Task: estimate the r2SCAN meta-GGA result for YNi in Pm-3m.
Answer: mean atomic volume 19.1 A^3/atom
Experimentally, YNi (Pnma) has a volume of 20.34 Å³/atom (diffraction).

Q: What does r2SCAN meta-GGA give for Y3O4I in P4/mmm, #123?
A: The mean atomic volume is 18.0 A^3/atom.